Calculated properties

formula; space group; system; theory; remark; result; measured
Ca3Sc3AlSi2; Fmmm; -; r²SCAN; -; formation energy from the elements -0.43 eV atom⁻¹; -
LaAlBr6; P-1; -; r²SCAN; -; "calculated density 3.42 g cm⁻³; cohesive energy 3.72 eV atom⁻¹"; -
cubic TlSrHfSbO6; F-43m; -; r²SCAN, averaged at 300 K, over all directions; -; direction-averaged hole mass 1.02 m0; -
trigonal Ti4Pt2B9(0001); P3m1; -; r²SCAN; -; surface energy γ 0.84 J/m²; -
tetragonal Nb5Ge3B(0 0 1); I4/mcm; -; r²SCAN; perhaps lowered by a distortion; surface energy γ 1.87 J/m²; -
Ni4Al3Si2; R-3m; -; r²SCAN; -; bulk elastic modulus 162 GPa; -
BeZnGa2As2Te2; P2221; -; r²SCAN; -; "calculated density 5.32 g cm⁻³; energy relative to the most stable decomposition products 38 meV atom⁻¹; cohesive energy 3.09 eV atom⁻¹"; -
NaSrPaZrO6; P-1; -; r²SCAN; -; bulk elastic modulus 123 GPa; -
ZrCo2Si2; I4/mmm; -; r²SCAN; -; formation energy from the elements -0.74 eV atom⁻¹; -
orthorhombic Sc2Rh3Si2; Ibam; -; r²SCAN; -; formation energy from the elements -1.04 eV atom⁻¹; -
WSeS; P63mc; start: r²SCAN; GW (G0W0@r²SCAN); -; calculated band gap 1.17 eV; WSeS (P3m1): optical gap 1.89 eV (film, 1 layer, 4 K, reflectance contrast and photoluminescence)
CuCo2RhTe6; P-31m; -; r²SCAN+rVV10; -; "calculated density 8.11 g cm⁻³; energy relative to the most stable decomposition products 43 meV atom⁻¹; cohesive energy 3.72 eV atom⁻¹; DOS at EF 0.42 per eV per atom"; -